Formula & Symmetry & Case & measured & Theory & Remark & Theoretical minimum direct band gap [eV] \\
\hline
beta-AlF3 & - & - & AlF3 (R-3c): band gap 11.0 eV (approximate value) & HSE06@PBE & - & 9.815 \\
chalcopyrite MgGeAs2 & - & - & - & GLLB-SC & - & 1.612 \\
alpha-LiIO3 & - & +1% uniaxial strain along [0001] & - & DFT-HSE06 & - & 4.958 \\
TlBiSe2 & R-3m & - & - & PBEsol0 & - & 1.073 \\
KLaZr2O6 & No. 38 & at 4 GPa & - & PBE0 & - & 5.853 \\
Ce2TiO6 & No. 164 & on the lattice of Ce2ZrO6 & - & DFT-PBE & - & 1.244 \\
BaPbZr2O6 & Cmmm & - & - & DFT-PBE & - & 3.416 \\
KHgCl3 & No. 221 & at 2 GPa & - & DFT-r2SCAN & doubtful: the gap is so narrow that the bands may be crossed or inverted & 1.817 \\
Sr4Bi2O & No. 139 & - & - & r²SCANh & - & 1.904 \\
SnPt2S6 & P-31m & -2% biaxial strain in the (0001) plane & - & GW (G₀W₀@PBE) & - & 2.035 \\
Pb2HfTiO6 & Pmm2 & - & - & DFT-PBEsol & - & 2.369 \\
SiGe & No. 160 & - & - & DFT-HSE06 & - & 1.376 \\
Pb2SnZr3O9 & P-3m1 & - & - & r²SCAN+rVV10 & - & 2.579 \\
Cu2PbO2 & No. 15 & -0.75% biaxial strain in the (010) plane & unstrained Cu2PbO2 (C2/c): band gap 1.7 eV (powder, optical measurement) & DFT-r2SCAN & - & 1.010 \\
Ga2Al2Sb3As & No. 8 & - & - & HSE06@PBE & - & 0.788 \\
cubic BaF2 & No. 225 & - & smallest direct gap 11.0 eV (fluorite, single crystal, Γ15-Γ1 interband transition, above exciton peak, reflection spectra) & WC & - & 6.865 \\
SnSSe & - & freestanding sheet & - & DFT-r2SCAN & - & 0.444 \\
ScTaO4 & No. 115 & - & - & r²SCAN0 & - & 5.505 \\
HfSe2 & No. 137 & - & HfSe2 (1T, P-3m1): smallest direct gap 2.02 eV (reflectivity) & PW91 & doubtful: the gap is so narrow that the bands may be crossed or inverted & 0.221 \\
InGaAl2Sb4 & No. 6 & -1% uniaxial strain along [001] & - & PBE0@PBE & - & 1.410 \\
Hf2ZrTiO8 & No. 10 & +0.5% uniaxial strain along [001] & - & DFT-HSE06 & - & 3.977 \\
LaBaAlTiO6 & F-43m & - & - & DFT-PBEsol & - & 2.833 \\
TiSiO4 & No. 164 & - & - & DFT-PBE & - & 3.279 \\
AgAu3O2 & No. 166 & -1.5% biaxial strain in the (0001) plane & - & DFT-PBEsol & - & 1.092 \\
GeC & No. 166 & at 4.5 GPa & - & PBE+D3 & - & 0.656 \\
LiC & Immm & +3% biaxial strain in the (010) plane, other dimensions held & - & GW (G₀W₀@PBE) & - & 5.582 \\
NaHF2 & No. 166 & - & - & PBEsol+D3(BJ) & - & 7.175 \\
OsSnSe & No. 31 & - & - & HSE06@PBE & - & 1.474 \\
Y3Sc2GaN6 & No. 10 & - & - & DFT-PBEsol & - & 0.289 \\
M'-YTaO4 & - & +1% uniaxial strain along [001] & unstrained YTaO4 (C2/c): band gap 5.0 eV (transmittance) & DFT-PBEsol & - & 4.380 \\
MgZnO2 & No. 31 & - & MgZnO2 (alloy, P63mc): band gap 4.5 eV (film) & GW (G₀W₀@PBE) & - & 3.408 \\
ScInO3 & P63/mmc & on the lattice of ScGaO3 & - & PBE0 & - & 5.542 \\